DFT results

crystal & symmetry & functional & result & expt. \\
\hline
ordered Sn0.4Ge0.2Si0.4 & #1 & HSE06 & calculated widest gap in the density of states around EF 0.783 eV; calculated gap between the highest occupied and lowest unoccupied levels 0.783 eV & - \\
Sb2Se3 & P-3m1 & HSE06+D3 & volume per atom 27.7 A^3/atom & Sb2Se3 (Pnma): volume = 27.09 Å³/atom (diffraction) \\